[OFR2] B1 CaSe: elastic constant C33 = 124 GPa, elastic constant C44 = 29.1 GPa, elastic constant C66 = 29.1 GPa
[revTPSS] zinc-blende CuCl (F-43m): elastic constant C33 = 59.4 GPa, elastic constant C44 = 8.8 GPa, elastic constant C66 = 8.8 GPa; vs expt.: C44 = 15.7 GPa (cubic ZnS structure)
[r²SCAN] rock-salt CaS (Fm-3m), on the r2SCAN+D4 structure: electronic permittivity = 4.60
[revPBE] alpha-MoMnO4 (remark: in its own antiferromagnetic order): net moment = 0.00 μB/atom
[BLYP] Al2ZnO4 spinel (Fd-3m): static permittivity = 9.8; vs expt.: static permittivity = 8.5 (microwave dielectric measurement)
[RPBE] cubic perovskite TiBaO3: bulk modulus = 149 GPa; vs expt.: bulk modulus = 200 GPa (cubic perovskite)
[r²SCAN+U, corrected for spin-orbit coupling] Mo2FeBi3O12 (C2/c): calculated band gap = 2.61 eV
[OFR2] C54-TiSi2: elastic constant C33 = 415 GPa, elastic constant C44 = 75.3 GPa, elastic constant C66 = 119 GPa
[revPBE+D3] Li2B4O7 (I41cd): energy of formation = -2.36 eV/atom; vs expt.: formation enthalpy = -3390 kJ/mol (298.15 K, National Bureau of Standards selected thermochemical value)
[r²SCAN+D4] karrooite (Ti2MgO5): volume = 11.3 Å³/atom; vs expt.: volume = 11.37 Å³/atom (diffraction)
[HSE] B2 IrLu: energy of formation = -1.01 eV/atom; vs expt.: formation enthalpy = -171 kJ/mol (298 K, high temperature calorimetry)
[DFT-LDA] beryllonite (BeNaPO4) (P21/c) (remark: of the electrons alone, at long wavelengths): refractive index = 1.61, birefringence = 0.0115; vs expt.: refractive index = 1.558 (beryllonite, at 589 nm, monoclinic mineral), size of the birefringence = 0.009 (beryllonite, single crystal, at 589 nm)
[BLYP] tetragonal V5Si3: energy of formation = -0.38 eV/atom; vs expt.: formation enthalpy = -110.5 kcal/mol (298 K)
[r²SCAN+rVV10 with independent particles and G0W0's gap, where absorption reaches 1 per μm] B2 CsI, lattice parameters and atomic positions from r2SCAN+rVV10 (remark: by direct transitions alone, 0.08 eV above the indirect gap): calculated optical gap = 6.42 eV; vs expt.: band gap = 6.2 eV
[DFT-LDA] Fe4LaSb12 (Im-3): spin moment of Fe = 0.00 μB
[revPBE] MnB4 (P21/c): energy of formation = -0.28 eV/atom